{"formula": "Mg2InAsTe2", "sg": "P63mc", "xc": "HSE06 hybrid DFT", "computed least direct gap [eV]": 1.99, "computed band gap with spin-orbit coupling [eV]": 1.79}
{"formula": "rhombohedral Ba₃LuAs₃O₁₂", "sg": "R3c, #161", "xc": "HSE06 hybrid DFT", "computed least direct gap [eV]": 5.57, "density [g/cm³]": 4.69, "energy above competing phases [meV/atom]": 36}
{"formula": "orthorhombic Sn₂HfO₆", "sg": "Cmmm, #65", "xc": "HSE06 hybrid DFT", "computed least direct gap [eV]": 3.39, "computed band gap with spin-orbit coupling [eV]": 3.39}
{"formula": "BaY2Te4", "sg": "I-42d", "xc": "HSE06 hybrid DFT", "computed least direct gap [eV]": 1.83}
{"formula": "ZnI2", "sg": "I41/acd", "xc": "HSE06 hybrid DFT", "computed least direct gap [eV]": 3.87, "computed band gap with spin-orbit coupling [eV]": 3.51, "expt.": "band gap 4.75 eV"}
{"formula": "orthorhombic Li₆TeS₂", "sg": "Immm, #71", "xc": "HSE06 hybrid DFT", "computed least direct gap [eV]": 3.23, "computed band gap with spin-orbit coupling [eV]": 3.18, "density [g/cm³]": 2.45, "energy above competing phases [meV/atom]": 36}
{"formula": "orthorhombic BiBa₄LiTe₃", "sg": "Pmmn, #59", "xc": "HSE06 hybrid DFT", "computed least direct gap [eV]": 1.63, "computed band gap with spin-orbit coupling [eV]": 1.17}
{"formula": "monoclinic lutetium sesquitelluride", "sg": "C2/m, #12", "xc": "HSE06 hybrid DFT", "computed least direct gap [eV]": 2.10, "computed band gap with spin-orbit coupling [eV]": 1.11}
{"formula": "luzonite Cu₃AsS₄", "xc": "HSE06 hybrid DFT", "computed least direct gap [eV]": 1.26, "computed band gap with spin-orbit coupling [eV]": 1.17, "density [g/cm³]": 4.43, "energy above competing phases [meV/atom]": -31, "expt.": "band gap 1.2 eV, density 4.478 g/cm³ (luzonite, X-ray density)"}
{"formula": "γ-tellurium(IV) oxide", "xc": "HSE06 hybrid DFT", "computed least direct gap [eV]": 4.47, "expt.": "TeO2 (alpha-TeO2 (paratellurite), P41212): smallest direct gap 3.79 eV (powder, diffuse reflectance spectroscopy)"}
{"formula": "monoclinic OsPTe", "sg": "P2₁/c, #14", "xc": "HSE06 hybrid DFT", "computed least direct gap [eV]": 2.37, "computed band gap with spin-orbit coupling [eV]": 1.86}
{"formula": "Ca2CdO3", "sg": "Fddd", "xc": "HSE06 hybrid DFT", "computed least direct gap [eV]": 4.07, "computed band gap with spin-orbit coupling [eV]": 3.98}
{"formula": "CuHf2N3", "sg": "R-3m", "xc": "HSE06 hybrid DFT", "computed least direct gap [eV]": 2.65, "computed band gap with spin-orbit coupling [eV]": 2.38}
{"formula": "orthorhombic yttrium monoaluminate", "xc": "HSE06 hybrid DFT", "computed least direct gap [eV]": 7.36}
{"formula": "orthorhombic Sr₃SiO", "sg": "Pnma, #62", "case": "no spin", "xc": "HSE06 hybrid DFT", "computed least direct gap [eV]": 1.43, "density [g/cm³]": 3.92, "expt.": "Sr3SiO (Pnma): band gap 0.84 eV (powder, diffuse reflectance)"}
{"formula": "red mercury diiodide", "xc": "HSE06+D3", "computed least direct gap [eV]": 2.05, "computed band gap with spin-orbit coupling [eV]": 1.70, "density [g/cm³]": 6.52, "energy above competing phases [meV/atom]": -73, "expt.": "band gap 2.13 eV (tetragonal, 300 K, direct), band gap 2.15 eV (298 K, direct), density 6.4 g/cm³ (300 K)"}
{"formula": "rhombohedral BAsO₃", "sg": "R3c, #161", "xc": "HSE06 hybrid DFT", "computed least direct gap [eV]": 5.62, "density [g/cm³]": 2.89, "energy above competing phases [meV/atom]": 60}
{"formula": "rhombohedral dizinc stannate", "sg": "R-3, #148", "xc": "HSE06 hybrid DFT", "computed least direct gap [eV]": 2.87, "density [g/cm³]": 5.69, "expt.": "Zn2SnO4 (spinel, Fd-3m): density 6.393 g/cm³ (X-ray density)"}
{"formula": "Hf2SeS3", "sg": "P-3m1", "xc": "HSE06 hybrid DFT", "computed least direct gap [eV]": 1.66, "computed band gap with spin-orbit coupling [eV]": 1.43}
{"formula": "orthorhombic stannous sulfide", "sg": "Pmn2₁, #31", "xc": "HSE06+D3", "computed least direct gap [eV]": 1.19, "computed band gap with spin-orbit coupling [eV]": 1.08, "density [g/cm³]": 5.07, "energy above competing phases [meV/atom]": 74, "expt.": "SnS (Pnma): smallest direct gap 1.23 eV (20 K, photoreflectance), density 5.08 g/cm³ (288 to 298 K); SnS (herzenbergite, Pnma): band gap 1.1 eV (indirect)"}
{"formula": "triclinic Mo₅WMg₂Se₈", "sg": "P1, #1", "xc": "HSE06 hybrid DFT", "computed least direct gap [eV]": 2.08, "computed band gap with spin-orbit coupling [eV]": 1.88}
{"formula": "NdB3N4", "sg": "P-62c", "xc": "r2SCAN meta-GGA", "remark": "4f levels left out", "computed least direct gap [eV]": 1.88}
{"formula": "orthorhombic Cd₂MgSe₃", "sg": "Imm2, #44", "xc": "HSE06 hybrid DFT", "computed least direct gap [eV]": 2.16}
{"formula": "triclinic GaAgSi₃H₂Br₃", "sg": "P-1, #2", "xc": "HSE06 hybrid DFT", "computed least direct gap [eV]": 2.73}